Simulation summary

Within r²SCAN, SrMnPu2N4 [Cmcm] is found to have an electron mass (along b) of 4.8 m_e, an electron mass (along a) of 16 m_e and an electron mass (along c) of 34 m_e.

Within r²SCAN+rVV10, Tl6MgBr8 [Fm-3m] is found to have a calculated least direct gap with spin-orbit coupling of 2.34 eV.

Within r²SCAN+U, Ca2FeO4 [I4/mmm] is found to have a mean Bader charge (Ca) of 1.60 e, a mean Bader charge (Fe) of 1.97 e and a mean Bader charge (O) of -1.29 e.

Experimentally, Sr2AuN (Cmcm) has a volume of 23.61 Å³/atom (diffraction). Sr2AuN [R-3m] was studied in r²SCAN, where its volume equals 24.2 Å³/atom.

BaGaBi2 [P4/mmm] was studied in r²SCAN+rVV10, where its states at Fermi level with spin-orbit coupling equals 0.32 per eV per atom.

ScRh2Sn [Fm-3m] was studied in r²SCAN, where its mean spins with what they induce (Rh) equals 0.36 μB.

Within r²SCAN, TmPtSi [Pnma] (remark: 4f levels left out) is found to have a calculated band gap of 0.00 eV.

Sr2Pd4AgSn3 [P-4m2] was studied in r²SCAN, where its nearest neighbours (Pd–Sn) equals 2.63 Å, its nearest neighbours (Pd–Ag) equals 2.72 Å and its nearest neighbours (Sr–Pd) equals 3.47 Å.